DFT results

## beta-lithium gallium oxide
DFT-r2SCAN results
cell volume per atom: 11 Å³ per atom
experimental value: volume 10.75 Å³/atom (diffraction)

## hexagonal pentatitanium trisilicide
DFT-HSE06 results
unit-cell edge length a: 7.413 Å
c-axis length: 5.093 Å
experimental value: a = 7.47, c = 5.16 Å (D8_8, Mn5Si3 type)

## RuGa2 (Fddd)
AM05 results
cell volume per atom: 14 Å³ per atom

## RbAuI3 (C2/m)
HSE06, corrected for spin-orbit coupling results
calculated band gap Eg: 1.4 eV
experimental value: band gap 1.11 eV (distorted double perovskite, monoclinic, powder absorption spectroscopy)

## phenakite (beryllium orthosilicate)
HSE06+D3 results
formation energy: -2.9 eV/atom
experimental value: formation enthalpy -2117 kJ/mol, or -3.134 eV/atom (298 K)

## pyrophanite (manganese(II) titanate) (R-3)
PBE+U results
formation energy: -2.9 eV/atom
experimental value: formation enthalpy -2.8162 eV/atom (pyrophanite, 298.15 K)

## MoF5 (C2/m)
PBE+U results
remark: it relaxed far from the starting structure
formation energy: -2.8 eV/atom
experimental value: formation enthalpy -1387 kJ/mol (alkaline hydrolysis calorimetry)

## calcite-type zinc(II) carbonate
PET-OMat, Reuss's bound at 300 K, on a structure that the potential relaxed and DFT didn't results
incompressibility: 96 GPa
experimental value: bulk modulus 124 GPa

## calcium magnesium silicide (CaMgSi) (Pnma)
vdW-DF3-opt2 results
cell volume per atom: 22 Å³ per atom
experimental value: volume 22.68 Å³/atom (100 K, diffraction)

## Ba3Gd2P4S16 (Pbcn), on the r2SCAN structure
DFT-HSE06 results
calculated band gap Eg: 3.4 eV

## cotunnite-type strontium dihydride
revPBE+D3 results
formation energy: -0.6 eV/atom
experimental value: formation enthalpy -42.3 kcal/mol (distorted PbCl2 type)

## tetragonal tricadmium diphosphide
vdW-DF3-opt2 results
cell volume per atom: 24 Å³ per atom
experimental value: Cd3P2 (Pn-3m): volume 22.25 Å³/atom (diffraction)